{"compound": "wurtzite zinc(II) selenide", "space_group": "P63mc", "method": "vdW-DF-cx", "computed maximum gap around the Fermi energy [eV]": 1.247, "computed electronic gap between occupied and empty levels [eV]": 1.247, "experimental value": "band gap = 2.8 eV (wurtzite, 0 K, direct)"}
{"compound": "AlRh2Sc3 (110)", "space_group": "P4/mmm", "system": "6.8 Å thick layer", "method": "PBEsol", "remark": "doubtful", "N(E) within ~0.2 eV of E_F [states/eV per atom]": 0.740}
{"compound": "MgCd2Zn2S5", "space_group": "Cm", "system": "(010) surface, 7.9 Å film", "method": "GAM", "electron affinity [eV]": 3.7}
{"compound": "Sn2Sb2Te5", "space_group": "Cm", "system": "neutral Sb-site vacancy (VSb) (site 1 of 2), 36-atom supercell, referenced to the pure elements", "method": "PET-OMat-S (machine-learned potential)", "E_f [eV]": 0.8}
{"compound": "Ni5PdPtFe", "space_group": "Amm2", "method": "PBEsol", "remark": "doubtful: the average over energy may be far from the value at the Fermi level itself, and can even change the other way", "near-E_F spin polarization [%]": -48.81}
{"compound": "Ti4C3O", "space_group": "Pm-3m", "method": "r²SCAN", "K_0 [GPa]": 262}
{"compound": "Cu2Ag3Al4", "space_group": "Fmm2", "method": "EAM (force field)", "K_0 [GPa]": 120}
{"compound": "ordered CsCuS0.5Se0.5 (010)", "space_group": "Amm2", "system": "5.4 Å thick layer", "method": "HSE06", "computed smallest valence-to-conduction band gap at the same k-point [eV]": 2.249}
{"compound": "Al2O3 (aluminium oxide)", "space_group": "Pm", "system": "Cl replacing O (ClO) (site 8 of 9), 1 of 18 replaced", "method": "r2SCAN+D3(BJ)", "M_tot per cell [Bohr magnetons]": 1, "maximum local spin moment [Bohr magnetons]": 0.115}
{"compound": "MoTa2Ti (010)", "space_group": "Immm", "system": "6.9 Å thick layer", "method": "r2SCAN+SOC", "surface energy [J/m2]": 2.5}
{"compound": "SnBa3N", "space_group": "P63/mmc", "system": "neutral Ba-site vacancy (VBa), 30-atom supercell, referenced to the pure elements", "method": "PET-OMat-S (machine-learned potential)", "E_f [eV]": 2.4}
{"compound": "chalcopyrite ZnGeSb2", "space_group": "I-42d", "system": "Sn replacing Sb (SnSb), 1 of 16 replaced", "method": "SOGGA11", "remark": "doubtful: it includes the strain energy of another functional's geometry", "ΔE_sub [eV]": 0.0}
{"compound": "Cd2MgO3 (010)", "space_group": "Cc", "system": "10.4 Å thick layer", "method": "GW (G0W0 from r2SCAN)", "computed VBM–CBM gap [eV]": 2.7}
{"compound": "Al8Cu2Ni2W3Ru", "space_group": "Fmmm", "method": "HSE06", "computed VBM–CBM gap [eV]": 0.0}
{"compound": "In5Co", "space_group": "I4/mcm", "method": "MS-B86bl", "remark": "doubtful: it includes the strain energy of another functional's geometry", "enthalpy of formation [eV/atom]": 0.1}
{"compound": "Ag4NdLa2Mg4", "space_group": "Immm", "method": "PET-OMat-S (machine-learned potential)", "K_0 [GPa]": 48}
{"compound": "Cu3PdPt2", "space_group": "P4/mmm", "system": "neutral Cu-site vacancy (VCu) (next to 4 Cu, 4 Pd and 4 Pt), 54-atom supercell, referenced to the pure elements", "method": "PBEsol", "E_f [eV]": 1.5}
{"compound": "BiTeO4", "space_group": "C2", "system": "Se replacing Bi (SeBi) (site 3 of 3), 1 of 4 replaced", "method": "r²SCAN", "computed maximum gap around the Fermi energy [eV]": 1.276, "computed electronic gap between occupied and empty levels [eV]": 0.000}
{"compound": "CuAuSrSi2 (100)", "space_group": "I-4m2", "system": "6.4 Å thick layer", "method": "WC", "remark": "doubtful", "N(E) within ~0.2 eV of E_F [states/eV per atom]": 0.380}
{"compound": "RuWNb2O8 (010)", "space_group": "Cmmm", "system": "3.4 Å thick layer", "method": "r²SCAN", "remark": "doubtful: a missing or small moment may come from starting with too little spin, or none", "N(E) within ~0.2 eV of E_F [states/eV per atom]": 1.085}
{"compound": "SrCo2Ga2", "space_group": "I4/mmm", "system": "(100) surface, 4.1 Å film", "method": "LDA", "remark": "doubtful: it includes the strain energy of another functional's geometry", "surface energy [J/m2]": 1.4}
{"compound": "Ag2YLa (110)", "space_group": "P4/mmm", "system": "10.3 Å thick layer", "method": "r²SCAN", "average nearest-neighbor distance [Å]": 3.025, "extent of the slab's atomic coordinates along the surface normal [Å]": 8.068, "shortest interatomic distance [Å]": 2.951}
{"compound": "Cr2MoVO6", "space_group": "R3", "system": "Au substituting for Cr (site 2 of 2), 1 in 8", "method": "PBEsol", "N(E) within ~0.4 eV of E_F [states/eV per atom]": 0.362, "near-E_F spin polarization [%]": -75.14, "M_tot per cell [Bohr magnetons]": 3, "maximum local spin moment [Bohr magnetons]": 2.069}
{"compound": "stannite copper cadmium germanium selenide", "method": "LDA (VWN)", "computed VBM–CBM gap [eV]": 0.0, "experimental value": "band gap = 1.2 eV (α, stannite type)"}
{"compound": "SnAu3Ag", "space_group": "C2/c", "system": "neutral Sn-site vacancy (VSn), 30-atom supercell, referenced to the pure elements", "method": "PET-OMAD-S (machine-learned potential)", "E_f [eV]": 1.1}
{"compound": "Pd6ScLa", "space_group": "P4/mmm", "system": "Au replacing Pd (AuPd) (next to 8 Pd and 4 Sc), 1 of 24 replaced", "method": "mBEEF", "N(E) within ~0.4 eV of E_F [states/eV per atom]": 0.413}
{"compound": "SbVS4", "space_group": "C2/m", "system": "two-dimensional crystal, layer number N = 1", "method": "HSE03", "net spin moment [Bohr magnetons per atom]": 0.3}
{"compound": "Al2Ru", "space_group": "Fddd", "system": "Be replacing Al (BeAl), 1 of 32 replaced", "method": "HSE06", "computed maximum gap around the Fermi energy [eV]": 0.476, "computed electronic gap between occupied and empty levels [eV]": 0.000, "experimental value": "undoped Al2Ru (Fddd): band gap = 0.3 eV (polycrystal, 95% dense, Arrhenius fit of resistivity above 500 K)"}
{"compound": "ScTe4 (101)", "space_group": "P4/mcc", "system": "9.7 Å thick layer", "method": "PBEsol", "VBM depth below vacuum [eV]": 4.9}
{"compound": "Si5C3", "space_group": "I-42m", "method": "r²SCAN", "length of lattice vector a [Å]": 4.646, "cell parameter along the c axis [Å]": 9.208, "mass per unit volume [g/cm³]": 2.948, "average nearest-neighbor distance [Å]": 1.964, "average distance from Si to its 3 nearest neighbors [Å]": 2.000}
{"compound": "titanite-type CaGe2O5", "space_group": "C2/c", "system": "Re replacing Ca (ReCa), x_Re = 16.7%", "method": "HSE06", "remark": "doubtful: the result may have an error that comes from the set-up or the analysis", "maximum local spin moment [Bohr magnetons]": 1.802}
{"compound": "TiTaC", "space_group": "R3m", "system": "Hf substituting for Ta (site 1 of 2), 1 in 8", "method": "r2SCAN+rVV10", "ΔE_sub [eV]": -0.2}